Simulation summary

compound  symmetry  system  experimental value  theory  remark  theoretical minimum direct band gap [eV]
TiS2 (titanium disulfide)  R3m, #160  in the unit cell of TiSe2  -  HSE06+D3(BJ)  -  1.609
In2TeSe  Cm  +3% uniaxial strain along [010]  -  TASK  -  1.588
Ba2MgF6  I4/mmm, #139  -  -  HISS  -  10.03
CsK3Cl4  Cmmm, #65  -  -  HLE17  -  6.573
Zn4SnGeO8  F-43m, #216  -  -  WC  -  1.101
β-magnesium silicide  -  external pressure of 3 GPa  Mg2Si (Fm-3m) at ambient pressure: smallest direct gap 2.17 eV (roughly, at 77 K, by reflectivity)  PBEsol  doubtful: the gap is so narrow that the bands may be crossed or inverted  2.085
MgSnS3  R-3  -  -  r²SCAN+SOC  -  2.049
Sr3Lu2Ag2O5Se2  I4/mmm  on the lattice of Sr3Sc2Ag2O5Se2  -  HSE06  -  2.351
TiSiC2  P6_3mc, #186  external pressure of 10 GPa  -  LDA  -  0.930
CaInBr3  Cmcm, #63  -  -  TASK  -  5.126
ZrSSe  P3m1, #156  biaxially strained by +1% in the (0001) plane  -  HSE06+D3(BJ)  -  2.057
Cd2InAl3O8  R-3m, #166  -  -  r²SCAN+D3(BJ)-ATM  -  2.688
AgHS  Aem2, #39  ε_biax = +1.5% in the (100) plane, all other strains zero  -  evGW0@PBEsol  -  3.918
ZnAl2SiN4  I-42m, #121  -  -  evGW0@PBEsol  -  4.921
alpha-tin monosulfide  -  uniaxial ε_[001] = +2%, ε⊥ = 0  unstrained SnS (alpha-SnS, orthorhombic Pnma): smallest direct gap 1.3 eV (single crystal, 300 K, spectroscopic ellipsometry)  HISS  -  2.048
Hg3Zn2Te5  R3m, #160  -  -  HISS+SOC  -  0.516